Simulation summary

According to MACE-MPA-0 (machine-learned potential), Si3Ge3N8 (space group Pm, monoclinic) has an average volume per atom of 11.6 Å³/atom.
According to DFT (PBEsol), cubic SrTiO3 (space group Pm-3m) (at 1.5 GPa) has an average volume per atom of 11.7 Å³/atom. Experimentally, SrTiO3 (Pm-3m) at ambient pressure has a volume of 11.91 Å³/atom (diffraction).
At the r2SCAN+SOC level, ScRuGa2 (space group Fm-3m) shows an average volume per atom of 15.3 Å³/atom.
According to GFN1-xTB (tight binding), CuPt-ordered InGaP2 (space group R3m) has an average volume per atom of 24.1 Å³/atom.
According to DFT (PBEsol), GaAl3P4 (space group Cm, monoclinic) has an average volume per atom of 20.4 Å³/atom.
At the r2SCAN meta-GGA level, InBPAs (space group Pmm2, orthorhombic) shows an average volume per atom of 19.0 Å³/atom.
According to PBE+D3(BJ), gamma-InSe (space group R3m) has an average volume per atom of 29.3 Å³/atom.
According to DFT (PBE), InP3O9 (space group Cc, monoclinic) (-1.5% biaxial strain parallel to (001)) has an average volume per atom of 13.6 Å³/atom. Experimentally, unstrained InP3O9 (Cc) has a volume of 13.12 Å³/atom (diffraction).